DFT results

HSE06 run on strontium peroxide (I4/mmm, no. 139), uniaxially strained by -2% along [100] finished: theoretical band gap = 4.60 eV
HSE06 run on TiCr4Se8 (P-3m1, no. 164) finished: maximum spin magnetic moment on a single atom = 3.057 μ_B
PBEsol run on VCu8 (I4/mmm), +4.5% uniaxial strain along [001], other dimensions held (remark: not the ground state) finished: density of states N(E) averaged over approximately EF ± 0.2 eV = 0.713 states/eV per atom, spin polarisation in the vicinity of the Fermi level = 39.75 %, maximum spin magnetic moment on a single atom = 1.793 μ_B, applied uniaxial stress (σ > 0 for tension) = 7.777 GPa
HSE06+D3(BJ) run on Ti2ZrSe6 (C2/m, no. 12) (remark: doubtful) finished: theoretical Eg^dir = 0.504 eV
r²SCAN run on dolomite MgCaC2O6, uniaxial [11-20] strain of +1.6%, laterally clamped finished: average nearest-neighbor distance ⟨dNN⟩ = 1.476 Å, minimum first-shell coordination distance d_min of Ca = 2.384 Å, maximum distance from Ca to its first-shell neighbors = 2.406 Å
r²SCAN run on In3AgIr2Y3 (P-62m, no. 189), pressure: 2 GPa finished: relative volume variation = -1.857 %
PBEsol run on RbZn4As3 (P4/mmm) finished: average volume per atom = 21.8 Å³/atom; vs lab value: volume = 22.52 Å³/atom (200 K, diffraction)
r2SCAN+rVV10 run on Sn4NiPd2 (R-3m, no. 166) finished: average volume per atom = 20.0 Å³/atom
SevenNet-0 (machine-learned potential) run on CuCo9WNb (R3m, no. 160) finished: C44 = 49.72 GPa, Poisson's ratio νH in the Hill approximation = 0.379, aggregate compressional wave velocity VP = 5.201 km/s, vt (polycrystal) = 2.300 km/s, θD^el = 338.7 K
PBEsol run on PtRaCl6 (R-3m, no. 166) (remark: doubtful) finished: electron effective mass = 0.54 m0
WC run on InBa2 (P-62m, no. 189) finished: lowest zone-center optical phonon frequency (negative if imaginary) = 43.28 cm^-1
HSE06 run on Pd3TeSSe4 (P3m1) (remark: doubtful: it includes the strain energy of another functional's geometry) finished: heat of formation = -0.27 eV per atom
PBEsol run on Y2NbVO8 (I-4m2), -0.5% biaxial strain in the (110) plane finished: average volume per atom = 13.6 Å³/atom
PBEsol run on GaRuCl6 (R-3, no. 148) finished: average volume per atom = 20.2 Å³/atom
r²SCAN run on CuNa4I5 (R-3m, no. 166) finished: heat of formation = -1.28 eV per atom
r²SCAN run on MgAg2SnTe3Se (Cm) finished: average volume per atom = 31.9 Å³/atom
MVS run on AlCuPtRu (F-43m, no. 216) (remark: doubtful) finished: spin polarisation in the vicinity of the Fermi level = -51.12 %, maximum spin magnetic moment on a single atom = 0.784 μ_B
PBEsol run on AuCeOS (Cmme, no. 67), shear strain of +3.6% between the [010] and [001] directions (remark: doubtful) finished: density of states N(E) averaged over approximately EF ± 0.2 eV = 1.748 states/eV per atom
HSE06+D3(BJ) run on C18H8N4O2 (C2/m, no. 12) (remark: doubtful) finished: mh* (harmonic average over directions) = 2.109 m0
PBEsol run on ScSb2 (P4/nmm, no. 129) finished: density of states N(E) averaged over approximately EF ± 0.4 eV = 0.578 states/eV per atom, highest Gamma-point phonon wavenumber of the calculated cell = 219.3 cm^-1
PBEsol run on Al3CuRu (I4mm, no. 107), shear strain of +4.5% between the [110] and [001] directions finished: density of states N(E) averaged over approximately EF ± 0.2 eV = 0.272 states/eV per atom, ΔE vs. the undeformed cell = 9.074 meV/atom, tangential stress = 4.818 GPa
MACE-MPA-0 (machine-learned potential) run on PdCo2Fe (P4/mmm, no. 123) finished: C44 = 118.4 GPa, Poisson's ratio νH in the Hill approximation = 0.294, aggregate compressional wave velocity VP = 5.582 km/s, vt (polycrystal) = 3.012 km/s, θD^el = 430.8 K
r2SCAN+D3(BJ) run on C10H2CuF12O4 (P-1, no. 2), pressure: 4 GPa finished: lowest zone-center optical phonon frequency (negative if imaginary) = 46.91 cm^-1
HSE06+D3 run on Ga2Te2ClBr (Cm) finished: electron effective mass = 0.38 m0